Computed values

With HSE06, we obtain for Ta5Rh intermetallic [P4/mmm, tetragonal] ((001) in-plane biaxial strain of +1%) (remark: without LO-TO splitting) a top zone-centre optical mode of 189 cm^-1.
With PBEsol, we obtain for L12 MnPt3 [Pm-3m] (+1.6% biaxial strain in the (110) plane) (remark: without LO-TO splitting) a top zone-centre optical mode of 209 cm^-1.
Calculations on CaAl2S4 (calcium thioaluminate) [R-3m, rhombohedral] with rVV10 (remark: without LO-TO splitting) yield a top zone-centre optical mode of 567 cm^-1.
Calculations on cubic BaNbO3 (external pressure of 5 GPa) with PET-OMAD-S (machine-learned potential) (remark: without LO-TO splitting) yield a top zone-centre optical mode of 563 cm^-1.
Calculations on BiSeO [I4/mmm, tetragonal] (uniaxial [001] strain of -1%) with r²SCAN (remark: without LO-TO splitting) yield a top zone-centre optical mode of 400 cm^-1.
With HSE06, we obtain for cubic copper nitride (+2.4% biaxial strain in (110), no Poisson relaxation) (remark: without LO-TO splitting) a top zone-centre optical mode of 626 cm^-1. As measured, Cu3N (cubic anti-ReO3, Pm-3m) has a highest zone-centre phonon of 629.1 cm⁻¹ (film, FTIR reflectivity and transmissivity).
With HSE06, we obtain for TaV2Mo5 intermetallic [I4/mmm, tetragonal] (remark: without LO-TO splitting) a top zone-centre optical mode of 335 cm^-1.
With HSE06+D3(BJ), we obtain for In4Se3S [R3m, rhombohedral] (remark: without LO-TO splitting) a top zone-centre optical mode of 277 cm^-1.
With MACE-MPA-0 (machine-learned potential), we obtain for BaMgIn3 intermetallic [I-4m2, tetragonal] (remark: without LO-TO splitting) a top zone-centre optical mode of 169 cm^-1.
Calculations on MoCuAl4 [P4/mmm] with EAM (force field) (remark: doubtful: it relaxed to a cell whose proportions differ from the given one's by over 8%; without LO-TO splitting) yield a top zone-centre optical mode of 273 cm^-1.
With PBEsol, we obtain for Ir4Cu3 intermetallic [R3, rhombohedral] (external pressure of 20 GPa) (remark: without LO-TO splitting) a top zone-centre optical mode of 258 cm^-1.
Calculations on ZrTi5N6 [P-3m1] with PBEsol (remark: without LO-TO splitting) yield a top zone-centre optical mode of 597 cm^-1.